Simulation summary

- Nb3Mn4RuC2 in P4/mbm: DFT (PBE) net moment 0.0 μB/atom
- beta-BiI in C2/m, starting from C2/m structure 1: vdW-DF-cx calculated smallest direct gap 0.580 eV; vs lab value: band gap 0.12 eV (at 316 K, by angle-resolved photoemission, on a single crystal)
- AuInAsCl in P3m1: r2SCAN meta-GGA density of states within about 0.2 eV of the Fermi level 0.422 states/eV per atom
- NbMoN2 in Cm, +2% (001) biaxial strain, out-of-plane dimension fixed: DFT (PBEsol) mean distance to the nearest neighbour 2.193 Å, shortest distance from Nb to its first shell of neighbours 2.186 Å, longest distance from Nb to its first shell of neighbours 2.251 Å
- ordered PbSi0.5Ge1.5 in P3m1, at the lattice parameters of Sn2SiGe3: DFT (PBEsol) density of states within about 0.2 eV of the Fermi level 0.120 states/eV per atom
- HfZrNbN3 in P21/m: revTPSS (remark: doubtful: it includes the strain energy of another functional's geometry) energy of formation -1.6 eV/atom
- S in P3221, +1.5% (0001) biaxial strain, out-of-plane dimension fixed: r2SCAN+D3(BJ) mean electron mass 0.68 m_e
- ordered Mg2Si0.5Ge0.5 in R-3m, +1.6% (0001) biaxial strain, out-of-plane dimension fixed: PBE0@PBE calculated band gap 1.1 eV
- rock-salt VN in Fm-3m, on the lattice of VC: PET-OMAD-S (machine-learned potential) (remark: without LO-TO splitting) top optical phonon 361 cm-1
- CsCl-type NiAl, under +1.5% shear between [110] and [001]: DFT (PBE) density of states within about 0.2 eV of the Fermi level 0.417 states/eV per atom, mean Fermi velocity 7.280 10⁵ m/s, energy relative to the unstrained cell 0.967 meV/atom, shear stress 1.729 GPa
- InGaAlAs3 in Fdd2: GFN1-xTB (tight binding) volume 24 Å³/atom
- TiSiO4 in Cmmm, +0.8% biaxial strain in the (010) plane: DFT (PBE) lattice constant a 6.346 Å, lattice constant b 6.351 Å, lattice constant c 2.828 Å, density 4.078 g/cm³, mean distance to the nearest neighbour 1.852 Å, shortest distance from O to its first shell of neighbours 1.827 Å
- Na3PS2Se2 in Cc, ordered, space group P1: DFT (PBEsol) (remark: doubtful: the cells may differ in a second way, such as a distortion that only some of them made, so their differences needn't come from the stated change) energy of formation -0.8 eV/atom
- TaW3 in P2/m: EAM (force field) (remark: without LO-TO splitting) top optical phonon 219 cm-1
- WSeTe in P-6m2: SevenNet-l3i5+D3(BJ) (machine-learned potential) energy of formation -0.3 eV/atom
- Y3GaN4 in R-3m: B3LYP calculated band gap 2.1 eV